DFT results

BiBO3 (bismuth orthoborate) (P2_1/c) was studied in r2SCANh, where its magnetization M equals 0.00 μB/atom.
Within HSE06, zinc-blende gallium phosphide is found to have a computed band gap of 2.28 eV. Experimentally, it has a band gap of 2.27 eV.
YSc2N3 (P-3m1) was studied in HSE06, where its volume equals 12.4 Å³/atom.
B2 nitinol was studied in r2SCAN, where its bulk elastic modulus equals 175 GPa. When TiNi (Pm-3m) is measured, the bulk modulus is 140 GPa (B2).
Within r2SCAN+rVV10, the (001) surface of Na2SnS2 (Pnma) is found to have a valence band maximum below the vacuum level of 4.00 eV.
CdZn2O3 (Imm2) was studied in r2SCAN, where its modulus of rigidity equals 31 GPa and its elastic modulus equals 85 GPa.
Within r2SCAN, the (111) surface of VO(AsO4) (vanadyl arsenate) (Cc) is found to have an E_surf of 0.62 J m⁻².
Within r2SCAN, the (121) surface of Ba3Ir (Pnma) is found to have a work function Φ of 2.28 eV.
wurtzite magnesium telluride was studied in HSE06+D3, where its volume equals 32.0 Å³/atom. In experiments on it, the volume is 32.42 Å³/atom (diffraction).
Within r2SCAN, the (100) surface of SrIr4B4 (P42/n) is found to have a work function Φ of 3.10 eV.
Within r2SCAN, the (102) surface of BaLa2ZnO5 (I4/mcm) is found to have an E_surf of 0.97 J m⁻².
Within at 0 K, r2SCAN+rVV10, CaNd3O4Se2Br (Amm2) is found to have a maximum r_ij^S of 2.17 pm/V, a constant-strain EO figure of merit n³r in the most favorable direction of 25.6 pm/V and a maximum clamped electro-optic figure of merit n³r/ε (ε along the field) of 2.77 pm/V.
tetragonal dysprosium niobate was studied in PBE0, where its formation energy equals -3.33 eV atom⁻¹.
antifluorite magnesium silicide was studied in r2SCAN+rVV10, where its magnetization M equals 0.00 μB/atom.
LiTaF6 (R-3) was studied in r2SCAN+D4, where its formation energy equals -3.51 eV atom⁻¹.
Within r2SCAN, MgZrGa2 (P4/mmm) is found to have a formation energy of -0.49 eV atom⁻¹.
CdZnTe2 (I-42d) was studied in r2SCAN+rVV10, where its formation energy equals -0.52 eV atom⁻¹.
The (100) surface of Zr3Zn3O (Fd-3m) was studied in r2SCAN, where its E_surf equals 1.77 J m⁻².
Within r2SCAN, Ni3PtAl4 (P4/mmm) is found to have a degree of current spin polarization (negative when minority-spin dominated) of 0.00 %, a lowest intraband plasma frequency over all polarization directions of 6.12 eV, a free-carrier plasma frequency along the direction where it is highest of 6.55 eV, a resistivity × mean free path (ρλ) of 8.7 10⁻¹⁶ Ω m², a ρ_0λ along the optimal transport axis of 8.1 10⁻¹⁶ Ω m² and a resistivity–mean free path product along the least favorable axis of 10.2 10⁻¹⁶ Ω m².
LiCa3Si2N5 (C2/c) was studied in r2SCAN, where its optical dielectric constant calculated with r2SCAN equals 4.73.
CuMg2V2O8 (P2_1/c) was studied in r2SCAN+U, where its computed Kane energy at the minimum direct band gap equals 0.00 eV, its computed absorption onset offset E_onset − E_g equals 0.33 eV, its birefringence at a wavelength of 589 nm equals 0.173 and its index of refraction at 589 nm equals 2.35.
HfS2 (hafnium disulfide) (Pnma) was studied in Boltzmann equation in r2SCAN, where its r2SCAN BTE coherent share of κ_lat at 300 K equals 10.00 %, its κ_L,max/κ_L,min at 300 K (r2SCAN, BTE) equals 1.68, its lowest directional κ_L at 300 K (r2SCAN, phonon BTE) equals 1.83 W/(m·K), its mean relative phonon linewidth at 300 K (BTE, r2SCAN) equals 2.80 % and its mean phonon thermal conductivity at 300 K calculated with the r2SCAN functional equals 2.54 W/(m·K).
Si2TeSe (Pm) was studied in r2SCAN+rVV10, where its magnetization M equals 0.00 μB/atom.
The (121) surface of orthorhombic lanthanum titanium trioxide was studied in r2SCAN, where its E_surf equals 1.23 J m⁻².